DFT results

Within DFT-r2SCAN, tetragonal Ba2HfTaO6 (P4/mmm) is found to have a mean atomic volume of 14 A^3/atom.
As measured, YCo2 (Fd-3m) has a volume of 15.65 Å³/atom (diffraction). Within DFT-r2SCAN, C15 YCo2 (non-spin-polarized) is found to have a mean atomic volume of 15 A^3/atom.
Within a search for hops corrected in HSE06 (with a learned potential, which alone relaxed some or all structures), Ba4Sc3TcO12 (Im-3m) (ion: H, by: interstitial, directions: 3) is found to have a HSE06 3D percolation barrier for interstitial H migration of 0.19 eV.
Within DFT-PBEsol, cubic Nb2Co21C6 (Fm-3m) is found to have an elastic shear modulus of 123 GPa and an E-modulus of 326 GPa.
Within DFT-r2SCAN, the (111) surface of KNbTeO6 (P41) (remark: may be polar) is found to have a surface formation energy of 1.1 J m-2.
Within DFT-HSE06, orthorhombic AgAl2AsS2 (Cmc21) is found to have a hole Fermi surface complexity factor (HSE06) of 2.7, a hole mass m_h along the lowest-mass direction with the HSE06 hybrid functional of 0.19 m0, a m_h* in the heaviest direction (HSE06) of 7.26 m0, a HSE06 minimum direct VB1–VB2 splitting near the VBM of 0.32 eV, an assured N_v*K* for holes (HSE06) of 2.7 and an assured hole density-of-states effective mass (HSE06) of 0.93 m0.
triclinic CsNbWO5F2 (P1) was studied in DFT-HSE06, where its computed direct band gap equals 4.32 eV.
Within DFT-r2SCAN, tetragonal YPd5Tl2 (I4/mmm) is found to have a mean atomic volume of 18 A^3/atom.
hexagonal TiWC2 (P63/mmc) was studied in DFT-r2SCAN, where its ΔH_f equals -0.6 eV per atom.
The (101) surface of NdCo9Si4 (I4/mcm) was studied in DFT-r2SCAN, where its surface formation energy equals 2.2 J m-2.
Within DFT-PBEsol, the (1 1 0) facet of cubic Na7O2(PO4) (P213) is found to have a surface formation energy of 0.5 J m-2.
Within r2SCAN+rVV10, trigonal LaZnAsTe (P3m1) is found to have a bulk elastic modulus of 56 GPa.
monoclinic HgIr2Se4 (P21/m) was studied in DFT-HSE06, where its computed direct band gap equals 0.90 eV and its computed E_g (with SOC) equals 0.87 eV.
cubic Nb3Co4Be7B (Fm-3m) was studied in DFT-r2SCAN (remark: the magnetic order is undecided), where its maximum atomic magnetic moment μ_max equals 0.35 Bohr magnetons, its magnetization equals 0.00 T, its magnitude of the spin polarisation P at the Fermi energy equals 0.00 % and its energy gain of the FM state over the most stable alternative spin configuration equals -0.8 meV per magnetic atom.
Within DFT-PBEsol, the (11-20) facet of hexagonal RbLaO(CO3) (P-6m2) is found to have a surface formation energy of 0.5 J m-2.
a cubic PtSbTe(1 0 0) slab (P213) (slab: large) was studied in the study of adsorption in BEEF-vdW (on RPBE's structures), where its BEEF-vdW error estimate for E_ads(H) equals 0.08 eV, its BEEF-vdW uncertainty in the adsorption energy of CO equals 0.13 eV and its BEEF-vdW ensemble uncertainty in the adsorption energy difference between H and CO equals 0.09 eV.
Within r2SCAN+U, triclinic Ca16NdCu31O64 (P-1) is found to have a crystallographic density D_x of 5.05 g/cc and a decomposition energy ΔE_d (compound minus competing phases) of 23 meV atom⁻¹.
a monoclinic La12AgTa3O28(1 1 0) slab (P2/m) was studied in DFT-r2SCAN (remark: may be polar), where its surface formation energy equals 1.0 J m-2.
Within DFT-r2SCAN, tetragonal Sc3TiC2 (P-4m2) is found to have a mean atomic volume of 16 A^3/atom.
Within DFT-r2SCAN, tetragonal FeCr3N4 (P4/mmm) is found to have a maximum atomic magnetic moment μ_max of 3.54 Bohr magnetons, a magnetization of 0.00 T and an energy gain of the FM state over the most stable alternative spin configuration of -190 meV per magnetic atom.
rhombohedral Y5Cu2O4(OH)2Se2S2 (R-3m) was studied in r2SCAN+D4, where its magnetic moment equals 0.0 μ_B/atom.
monoclinic MgNiIr5CdB2 (P2/m) was studied in DFT-r2SCAN (remark: the magnetic order is undecided), where its magnetic moment equals 0.1 μ_B/atom.
Within DFT-r2SCAN, orthorhombic Y6Al3O (Cmc21) is found to have a magnetic moment of 0.1 μ_B/atom.
cubic Hf15Os16 (Fm-3m) (non-spin-polarized) was studied in DFT-r2SCAN, where its ΔH_f equals -0.6 eV per atom.